formula & symmetry & system & theory & result & experiment \\
\hline
cubic AuCd$_3$ & No. 221 & +1.6% (001) biaxial strain & DFT (LDA) & density of electronic states g(E) within roughly 0.2 eV on either side of the Fermi level 0.298 states/eV per atom & - \\
orthorhombic C$_2$Mo$_3$N$_2$Nb & No. 25 & - & DFT (PBEsol) & density of electronic states g(E) within roughly 0.2 eV on either side of the Fermi level 0.217 states/eV per atom & - \\
CsCl-type ruthenium aluminide & - & at a pressure of 4 GPa & DFT (r2SCAN) & density of electronic states g(E) within roughly 0.2 eV on either side of the Fermi level 0.744 states/eV per atom; mean Fermi velocity ⟨v$_F$⟩ 5.887 10⁵ m/s; T$_m$ 2845 K & RuAl (Pm-3m) at ambient pressure: melting point = 2306 K \\
orthorhombic CGeSiSn & No. 25 & - & rSCAN & density of electronic states g(E) within roughly 0.2 eV on either side of the Fermi level 0.263 states/eV per atom; mean Fermi velocity ⟨v$_F$⟩ 8.583 10⁵ m/s & - \\
trigonal SSeTi & No. 156 & - & DFT (LDA) & density of electronic states g(E) within roughly 0.2 eV on either side of the Fermi level 0.270 states/eV per atom; mean Fermi velocity ⟨v$_F$⟩ 3.721 10⁵ m/s & - \\
hexagonal WReS₄ & P6̄m2, no. 187 & at a pressure of 1.5 GPa & optB88-vdW & density of electronic states g(E) within roughly 0.2 eV on either side of the Fermi level 0.588 states/eV per atom; spin polarisation near the Fermi level 6.33 %; largest atomic spin magnetic moment 0.170 μB & - \\
cubic titanium mononitride & No. 225 & lattice parameters set to ScN values & PBE+rVV10L & density of electronic states g(E) within roughly 0.2 eV on either side of the Fermi level 0.558 states/eV per atom; mean Fermi velocity ⟨v$_F$⟩ 5.666 10⁵ m/s; Voigt–Reuss–Hill shear modulus 105.4 GPa; aggregate Young's modulus Y (VRH) 243.7 GPa; c$_{11}$ 218.9 GPa; c$_{12}$ 67.46 GPa & unstrained TiN (Fm-3m): shear modulus = 176.2 GPa, Young's modulus = 450 GPa (298 K); unstrained TiN (cubic, Fm-3m): C11 = 625 GPa, C12 = 165 GPa \\
orthorhombic CoMnNi$_6$ & No. 25 & +1% strain applied along the [010] axis & DFT (PBEsol) & density of electronic states g(E) within roughly 0.2 eV on either side of the Fermi level 1.195 states/eV per atom; spin polarisation near the Fermi level -55.80 %; largest atomic spin magnetic moment 3.033 μB; strain energy 0.852 meV atom⁻¹; uniaxial stress (+ tensile, − compressive) 2.504 GPa & - \\
cubic AlInO$_3$ & No. 221 & - & AM05 & density of electronic states g(E) within roughly 0.2 eV on either side of the Fermi level 0.231 states/eV per atom & - \\
WC-type niobium mononitride & - & - & DFT (PBE) & density of electronic states g(E) within roughly 0.2 eV on either side of the Fermi level 0.113 states/eV per atom; energy relative to the rock-salt phase -173.9 meV atom⁻¹ & - \\
TaMoS2Se2 & P3m1 & at 1.5 GPa & DFT (LDA) & density of electronic states g(E) within roughly 0.2 eV on either side of the Fermi level 0.433 states/eV per atom & - \\
cubic hafnium mononitride & No. 225 & lattice parameters set to TiN values & DFT (PBE) & density of electronic states g(E) within roughly 0.2 eV on either side of the Fermi level 0.248 states/eV per atom; mean Fermi velocity ⟨v$_F$⟩ 12.67 10⁵ m/s; Voigt–Reuss–Hill shear modulus 257.0 GPa; aggregate Young's modulus Y (VRH) 672.9 GPa; c$_{11}$ 1338 GPa; c$_{12}$ 212.4 GPa & unstrained HfN (cubic, Fm-3m): shear modulus = 202 GPa; unstrained HfN (rock salt, Fm-3m): Young's modulus = 498 GPa (orientation average from single-crystal elastic constants) \\